compound, symmetry, case, functional, volume [Å³/atom], expt.
BeCd2ZnS4, "R3m, rhombohedral", uniaxial strain ε = -2.4% along [11-20], r²SCAN, 20.8, -
MgSb2F8, "C2/m, monoclinic", -, PET-MAD-S 1.6+D3(BJ) (machine-learned potential), 13.9, -
yttrium orthovanadate (YVO4), "I4_1/amd, tetragonal", -, PBEsol+U, 13.2, volume = 13.28 Å³/atom (diffraction)
Pb2SSe, I41/amd, at 3 GPa, HSE06, 26.6, -
La2AsS, "P4/mmm, tetragonal", -, LDA, 26.0, -
Hf7TiN4, Imm2, -, r2SCAN+SOC, 15.0, -
In3Ga2Al2Sb7, "I-4m2, tetragonal", -, HISS, 31.0, -
AuPt3, "I4/mmm, tetragonal", -, BEEF-vdW, 16.5, -
LuCuCd, P63/mmc, -, PBEsol, 19.1, -
BaSr3CaO5, "Cm, monoclinic", -, HSEsol+SOC, 16.8, -
Ag3Al5, "Pmm2, orthorhombic", -, LDA, 15.8, -
HfMnPdRh, "F-43m, cubic", -, OFR2, 15.7, -
δ-Ni2Al3, -, -, SCAN, 13.3, -
W3ZnCd2Al6, Fmmm, -, optB88-vdW, 16.2, -
CrMo2Si, "Ama2, orthorhombic", -, BEEF-vdW, 13.8, -
CrMoSi4C6, "P3m1, trigonal", -, HSE12s, 10.8, -